Simulation summary

| crystal | space group | method | remark | formation energy [eV/atom] | experimental value |
|---|---|---|---|---|---|
| K2SnH6 | P-3m1, #164 | OFR2 | - | -0.05 | - |
| HfCrSi2C4 | P3m1, #156 | LDA | doubtful: it includes the strain energy of another functional's geometry | 0.08 | - |
| ScNb2Pt6Ni3 | C2/m | HSE06 | - | -0.72 | - |
| Na3TaS2Se2 | Fmm2 | r2SCAN+rVV10 | - | -1.26 | - |
| SrCu2Ga3 | P6/mmm, #191 | HSE06 | doubtful: it includes the strain energy of another functional's geometry | -0.32 | - |
| ZrWMo2Si8 | P4/mmm, #123 | HSE06 | - | -0.46 | - |
| MnAlSn | I4mm, #107 | RPA@PBEsol | doubtful: it includes the strain energy of another functional's geometry | 0.00 | - |
| As3SbSe2Te4 | R3m | HSE06+D3(BJ) | - | -0.03 | - |
| SrAuZnGa | R3m | BEEF-vdW | - | -0.43 | - |
| Ag2HgSnSSe3 | Cm, #8 | LDA | doubtful: it includes the strain energy of another functional's geometry | -0.21 | - |
| ordered Ga0.8Al0.2Sb0.6As0.4 | Imm2, #44 | LDA | - | -0.20 | - |
| KSrSb | F-43m, #216 | MS2 | - | -0.75 | - |
| SbAs5P6 | P31m, #157 | r2SCAN+D4 | - | 0.09 | - |
| V6CuNi | Pm-3, #200 | LDA | - | -0.07 | - |
| Ru2AlSi | Fm-3m, #225 | rev-vdW-DF2 | - | -0.62 | - |
| BaAuGe2 | R-3m, #166 | PET-OMat-S (machine-learned potential) | - | -0.47 | - |
| ordered VMo0.75W0.25 | Fmmm, #69 | PBEsol | - | -0.09 | - |
| Ga2AlP3 | Cmc21, #36 | revTPSS | doubtful: it includes the strain energy of another functional's geometry | -0.44 | - |
| Ga4AlP2Bi3 | Cm, #8 | HSE06 | - | -0.18 | - |
| Pd9Mg2Cd | P-3m1, #164 | r²SCAN | - | -0.41 | - |
| Ag2Al2TeS3 | C2 | MACE-MPA-0 (machine-learned potential) | - | -0.64 | - |
| Cd2ICl3 | Cm | r²SCAN | doubtful: it includes the strain energy of another functional's geometry | -1.23 | - |
| Hf2CAs | R3m, #160 | mBEEF | - | -0.99 | - |
| Hg3Zn4S7 | I-4m2, #119 | PBEsol | - | -0.52 | - |
| ScRhPtZn | F-43m, #216 | HSE06 | - | -1.08 | - |
| In2Al4P3Bi3 | P3m1, #156 | MACE-MPA-0 (machine-learned potential) | doubtful: it relaxed to a cell whose proportions differ from the given one's by over 8% | -0.13 | - |
| InPS2Se2 | P1 | N12 | doubtful: it includes the strain energy of another functional's geometry | -0.28 | - |
| NbNiCo4 | F-43m, #216 | HSE06 | doubtful | -0.02 | - |
| ordered Ba0.75Sr0.25 | Cmmm, #65 | r²SCAN | - | 0.00 | - |
| AuBiTe2 | R-3m, #166 | PBEsol | - | -0.09 | - |
| BAl3P3Sb | Pmm2, #25 | AM05 | - | -0.10 | - |
| YAu2 | I4/mmm | optB88-vdW | - | -0.95 | formation enthalpy = -253.8 kJ/mol, or -0.8768 eV/atom (high-temperature direct synthesis calorimetry) |